Computed values

At the HSEsol level, NaLi7O4 (Cm) shows a computed bandgap of 5.89 eV.

According to DFT (PBE), NiRu (Pm-3m) (same cell size and shape as NiAl) has a magnetic moment of 0.00 μB/atom.

According to PBE+U, In2Al2V2O9 (Pbam) has a mean atomic volume of 12.1 Å³ per atom.

According to DFT (PBEsol), Pd4Se (P-421c) (uniaxially strained by +1% along [001]) has an electronic DOS in a window of about ±0.2 eV centered on the Fermi energy of 0.458 states/eV per atom, a total energy per atom referenced to zero strain of 0.326 meV atom⁻¹ and a uniaxial stress σ (positive in tension) of 0.780 GPa.

According to B3PW91, ScInN2 (Pmn21) (uniaxially strained by +1.6% along [001]) has a computed direct band gap of 2.855 eV.

At the PBE+D3(BJ) level, Bi2TeO6 (R-3) shows a direction-averaged hole mass mh (harmonic mean) of 5.275 m_0.

At the DFT (PBE) level, a 2D sheet of germanium(II) sulfide (GeS) shows a computed direct band gap of 1.875 eV.

At the DFT (PBE) level, AgHf2Sb3 (P-4m2) shows an electronic DOS in a window of about ±0.2 eV centered on the Fermi energy of 0.483 states/eV per atom.

At the DFT (PBE) level, WPO5 (Pnma) (remark: doubtful) shows an electronic DOS in a window of about ±0.4 eV centered on the Fermi energy of 0.368 states/eV per atom.

According to DFT (PBE), HfWN2 (P4/mmm) has an electronic DOS in a window of about ±0.2 eV centered on the Fermi energy of 0.528 states/eV per atom and an average vF of 5.877 10⁵ m/s.

According to DFT-LDA, GaIn2PAs2 (I-4m2) has an enthalpy of formation of -0.24 eV per atom.

According to DFT (PBE), Co3ZnF8 (P2/m) (remark: doubtful) has a direction-averaged hole mass mh (harmonic mean) of 7.031 m_0.

According to revPBE, a 2D sheet of Hf3TaS3Se5 (biaxially strained in plane by +1%) has an electron work function of 4.91 eV.

At the PW91 level, AuMnS2 (R-3m) (remark: doubtful: it includes the strain energy of another functional's geometry) shows an enthalpy of formation of -0.42 eV per atom.

At the PET-OMAD-S (machine-learned potential) level, rhombohedral Al4C3 (R-3m) shows a mean atomic volume of 11.5 Å³ per atom. In experiments on it, the volume is 11.42 Å³/atom (diffraction).

According to vdW-DF-cx, Hf2ZrGeSi2N8 (C2) (+2% strain along [010], no Poisson relaxation) (remark: doubtful) has a direction-averaged hole mass mh (harmonic mean) of 1.416 m_0.